First-principles data

[PBE0@PBE] cubic CsPbCl3 (Pm-3m): computed energy band gap = 3.52 eV
[PBE] Al₅PAs₂Sb₂ (#8), on the lattice of Ga5PAs2Sb2: average nearest-neighbour interatomic distance = 2.495 Å, average Al-site bond length (4 nearest neighbors) = 2.552 Å
[PW91] Zr₃TaC₄ (#221): volume per atom = 12.5 A^3/atom
[PBEsol] Al3Ga2Sb3As2 (R3m): E_form = -0.19 eV per atom
[PBE0@PBE] ferroelectric sodium nitrite, -1.2% biaxial strain in the (100) plane: computed min. direct gap = 5.432 eV; vs observed: unstrained NaNO2 (Imm2): optical gap = 3.14 eV (single crystal, 298 K, approximate, optical absorption edge)
[r²SCAN+rVV10] NbSn₂S₆ (#164), at 3 GPa: DOS near EF (about ±0.2 eV) = 0.246 states/eV per atom
[PBE] Fe₂PtNi₉ (#123), -1% uniaxial strain along [100]: cell length c = 10.75 Å, mass density = 10.09 g/cm^3, average nearest-neighbour interatomic distance = 2.489 Å, shortest Pt nearest-neighbour distance = 2.527 Å, longest Pt bond length in the first coordination shell = 2.608 Å, average Poisson strain = 0.386 %
[PBE] Hf2ZrTiO8 (I-42m), +2% biaxial strain in the (001) plane: unit-cell parameter a = 5.146 Å, cell length c = 10.39 Å, mass density = 7.531 g/cm^3, average nearest-neighbour interatomic distance = 2.003 Å, shortest Ti nearest-neighbour distance = 1.875 Å, longest Ti bond length in the first coordination shell = 1.875 Å
[RPBE] HfMoO₅ (#107) (remark: doubtful: it includes the strain energy of another functional's geometry): E_form = -2.30 eV per atom
[PBE] Cs₄ZrSnI₁₂ (#166), +2.25% biaxial strain in the (11-20) plane: cell length c = 42.52 Å, mass density = 4.184 g/cm^3, average nearest-neighbour interatomic distance = 3.190 Å, shortest Sn nearest-neighbour distance = 2.910 Å, longest Sn bond length in the first coordination shell = 2.921 Å, strain along the (112̄0) plane normal = -1.289 %
[PET-OMAD-S (machine-learned potential)] SnZnSeTe (#160): volume per atom = 24.3 A^3/atom
[PBEsol] hcp gold: lowest zone-centre optic mode frequency (negative when imaginary) = 40.55 1/cm
[LDA (VWN)] CuGaS₂ (copper gallium sulfide) (#123), -1.6% uniaxial strain along [001]: DOS near EF (about ±0.2 eV) = 0.367 states/eV per atom, ⟨vF⟩ = 7.167 10⁵ m/s
[SevenNet-0 (machine-learned potential)] Cd₃SeTe₂ (#119): Voigt–Reuss–Hill shear modulus = 9.96 GPa, polycrystalline Young's modulus (Hill) = 27.36 GPa, elastic modulus C11 = 50.16 GPa, elastic modulus C12 = 24.36 GPa, elastic modulus C13 = 32.20 GPa, elastic modulus C33 = 45.87 GPa
[PBE] Zn2InAl3O8 (Cm), -1.5% biaxial strain in the (010) plane: unit-cell parameter a = 16.99 Å, unit-cell edge length b = 3.226 Å, cell length c = 5.460 Å, mass density = 5.077 g/cm^3, average nearest-neighbour interatomic distance = 1.913 Å, shortest Al nearest-neighbour distance = 1.821 Å
[PET-MAD-S 1.6 (machine-learned potential)] zinc-blende GaP (F-43m) (remark: without LO-TO splitting): top zone-centre optical mode = 349 1/cm; vs observed: highest zone-centre phonon = 367 cm⁻¹ (zinc blende, Raman spectroscopy)
[LAK] TiMoCu (#216): magnetic moment per atom = 1.01 μ_B/atom
[PBEsol] MoWP2I2 (P-6m2), at 4 GPa: DOS near EF (about ±0.2 eV) = 0.552 states/eV per atom
[LDA] Rb₃LiO₂ (#224): effective mass of electrons = 0.38 m_0
[PBEsol] θ-Ga₂Cu: volume per atom = 16.1 A^3/atom; vs observed: volume = 15.59 Å³/atom (diffraction)
[bond-order (force field)] CdZnTe2 (P3m1): incompressibility = 45 GPa
[AM05] TaW₆ (#12), -3.6% biaxial strain in the (001) plane: computed energy band gap = 0.00 eV
[PBEsol] elpasolite (dipotassium sodium hexafluoroaluminate), -2.25% biaxial strain in the (111) plane, other dimensions held (remark: without LO-TO splitting): top zone-centre optical mode = 600 1/cm; vs observed: unstrained K2NaAlF6 (Fm-3m): highest zone-centre phonon = 590 cm⁻¹ (infrared band)
[LDA] Li₅MoNAs₂ (#123): E_form = -0.60 eV per atom
[MACE-MPA-0 (machine-learned potential)] BaSeS (#9): volume per atom = 32.7 A^3/atom
[PBE] ScAlN₂ (#123), -1% biaxial strain in the (110) plane: volume per atom = 10.1 A^3/atom
[PET-OMat-S (machine-learned potential)] Sc₂InAlN₄ (#166), -1% uniaxial strain along [0001]: strain energy per atom = 1.239 meV/atom, axial stress under uniaxial loading (tensile positive) = -3.606 GPa
[PBEsol] In₃GaN₂As₂ (#115), +2% biaxial strain in the (100) plane: cell length c = 22.40 Å, mass density = 6.095 g/cm^3, average nearest-neighbour interatomic distance = 2.276 Å, shortest N nearest-neighbour distance = 2.094 Å, longest N bond length in the first coordination shell = 2.244 Å, strain along the (100) plane normal = -2.486 %
[PBE] Mn₆Pt₅Cu (#47): mass density = 12.77 g/cm^3, average nearest-neighbour interatomic distance = 2.684 Å, unit-cell parameter a = 2.915 Å, unit-cell edge length b = 6.954 Å, cell length c = 8.776 Å, average Cu-site bond length (12 nearest neighbors) = 2.744 Å
[PBE+D4] Zn₅HgSe₂Te₄ (#156), on the lattice of Cd5HgSe2Te4: computed energy band gap = 0.00 eV
[r2SCAN] alpha-titanium: DOS near EF (about ±0.2 eV) = 0.903 states/eV per atom
[PW91] CaZn₃O₄ (#38) (remark: doubtful: it includes the strain energy of another functional's geometry): E_form = -1.75 eV per atom